crystal; symmetry; case; experimental value; functional; result
Ge1 Sn1 Y1; Cmcm; -; -; DFT-PBE; average volume per atom 24 A^3/atom
Ir1 La2 Sn4; Amm2; -; -; DFT-PBEsol; maximum distance from Sn to its first-shell neighbors 3.300 Å
w-BN; P6₃mc; +2% (0001) biaxial strain; unstrained BN (F-43m): volume 5.91 Å³/atom (diffraction); PET-MAD-S 1.6 (machine-learned potential); average volume per atom 6 A^3/atom
Al1 Co1 Ni1; F4̄3m; -; -; SevenNet-0 (machine-learned potential); average volume per atom 14 A^3/atom